BaGe in Cmcm by r2SCAN -> volume 34 Å³/atom [observed: volume 32.45 Å³/atom (diffraction)]
ordered Sb2S1.5Se1.5 in P21/m, (001) in-plane biaxial strain of +0.5% by r2SCAN+D3(BJ) -> volume 26 Å³/atom